First-principles data

| Formula | Symmetry | Case | Method | Remark | Result | expt. |
|---|---|---|---|---|---|---|
| TaNbW₂BC | P1, #1 | - | hybrid DFT (HSE06) | - | volume per atom 13.3 A^3/atom | - |
| Sc₂RuCo | Fm3̄m, #225 | - | DFT (PBEsol) | - | EPC constant λ 0.156; average distance an electron travels between collisions at 300 K 20.35 nm | - |
| InGa₅B₂N₈ | R3m, #160 | - | HISS+SOC | - | average electron effective mass 0.45 m₀ | - |
| Zn₄Cu | I4/mmm, #139 | - | AM05 | - | volume per atom 13.0 A^3/atom | - |
| W₃N | P6₃22, #182 | - | DFT (LDA) | - | electronic density of states near the Fermi level (within about 0.2 eV) 0.532 states/eV per atom | - |
| ScIn₃GaN₅ | R3m, #160 | -2.25% equibiaxial strain in (0001), other strain components zero | hybrid DFT (HSE06) | - | computed minimum direct energy gap 1.582 eV; E(ε) − E(0) 17.34 meV/atom; mean in-plane stress σ∥ (positive = tensile) -8.960 GPa | - |
| Al3P2As | I-4m2 | - | hybrid DFT (HSE06) | doubtful | average electron effective mass 0.32 m₀ | - |
| LaRh₂Zn₄ | I4/mmm, #139 | using the LaRh₂Cu₄ cell parameters | DFT (r2SCAN) | - | average nearest-neighbor distance 2.531 Å; average nearest-neighbor distance at the 9-coordinate Zn site 2.659 Å | - |
| Mg₂HgZnTe₄ | P3m1, #156 | - | DFT (r2SCAN) | - | average electron effective mass 0.12 m₀ | - |
| Au5InF8 | I-4 | on the lattice of Ag5InF8 | BLYP | - | electronic density of states near the Fermi level (within about 0.4 eV) 0.412 states/eV per atom | - |
| Na₄Ca₄AsP₃ | P4̄3m, #215 | - | DFT (r2SCAN) | - | computed VBM–CBM gap 2.07 eV | - |
| Ga₄As₃Sb | R3m, #160 | - | DFT (PBEsol) | - | ΔHf -0.24 eV atom⁻¹ | - |
| InGa3NAs3 | Pm | - | DFT (r2SCAN) | - | electronic density of states near the Fermi level (within about 0.2 eV) 0.030 states/eV per atom | - |
| TaNbRu4Pt2 | I4/mmm | - | mBEEF | - | ΔHf -0.53 eV atom⁻¹ | - |
| MnNi₂ | C2/m, #12 | - | DFT (r2SCAN) | not the ground state | electronic density of states near the Fermi level (within about 0.2 eV) 0.503 states/eV per atom; near-EF spin polarization -38.64 %; largest local magnetic moment (spin contribution) 3.664 μ_B | - |
| B2AsN | P-4m2 | +1% biaxial strain in the (001) plane | GFN1-xTB (tight binding) | - | E(ε) − E(0) 2.520 meV/atom; mean in-plane stress σ∥ (positive = tensile) 4.188 GPa | - |
| LiSr₂O₆I | R3̄, #148 | - | DFT (LDA) | - | hole effective mass (harmonic mean over directions) 1.832 m₀ | - |
| In₃AlAs₃Sb | Pmm2, #25 | 2 GPa | DFT (PBEsol) | - | volume per atom 27.2 A^3/atom | - |
| NbWVO₉ | P3m1, #156 | - | DFT (r2SCAN) | - | ΔHf -2.10 eV atom⁻¹ | - |
| Mg2AuRh | Fm-3m | - | DFT (r2SCAN) | - | ΔHf -0.56 eV atom⁻¹ | - |
| C15b Laves phase MgCu₄Sn | - | +2% equibiaxial strain in (001), other strain components zero | DFT (r2SCAN) | - | electronic density of states near the Fermi level (within about 0.2 eV) 0.148 states/eV per atom; E(ε) − E(0) 8.996 meV/atom; mean in-plane stress σ∥ (positive = tensile) 4.777 GPa | - |
| lithium orthotantalate | C2/m, #12 | -2% (001) biaxial strain | hybrid DFT (HSE06) | - | computed minimum direct energy gap 3.904 eV | unstrained Li3TaO4 (alloy, Fm-3m): smallest direct gap 4.95 eV (diffuse reflectance) |
| Zn2Si | Fm-3m | +1% biaxial strain in the (001) plane | HSE12s | - | lowest Γ-point phonon frequency excluding acoustic modes (imaginary reported as negative) 133.2 1/cm | - |
| Ba₂H₃Br | P3̄m1, #164 | - | DFT (r2SCAN) | - | volume per atom 21.9 A^3/atom | volume 21.56 Å³/atom (diffraction) |
| L21 ScCo₂Sn | - | 10 GPa | DFT (PBEsol) | - | magnetic moment per atom 0.25 Bohr magnetons per atom | ScCo2Sn (Fm-3m) at ambient pressure: saturation moment per atom 0.255 μB (at 4.2 or 5 K) |
| Zn₄S₂SeTe | Pm, #6 | - | DFT (PBEsol) | - | lowest Γ-point phonon frequency excluding acoustic modes (imaginary reported as negative) 45.86 1/cm | - |
| CoIrPt8 | P4/m | - | rVV10 | - | volume per atom 15.7 A^3/atom | - |
| MgScCu | P6̄2m, #189 | - | MACE-MPA-0 (machine-learned potential) | - | volume per atom 18.9 A^3/atom | - |
| RuCoGa2 | P4/mmm | - | hybrid DFT (HSE06) | - | electronic density of states near the Fermi level (within about 0.2 eV) 0.233 states/eV per atom; avg. Fermi velocity vF 8.833 10⁵ m/s; modulus of rigidity (Hill average) 118.3 GPa; Hill-averaged Young's modulus 300.1 GPa; elastic stiffness c11 372.1 GPa; elastic stiffness c12 126.6 GPa | - |
| Hf₂ZrTi₃Nb₃Ga₃ | Cmm2, #35 | - | rVV10 | - | computed VBM–CBM gap 0.00 eV | - |
| La2Zr2O5Te2 | I4/mmm | - | r²SCAN+rVV10 | - | ΔHf -3.17 eV atom⁻¹ | - |
| Ta₄SiC₂Sb | P6̄m2, #187 | - | rSCAN | - | electronic density of states near the Fermi level (within about 0.2 eV) 0.394 states/eV per atom | - |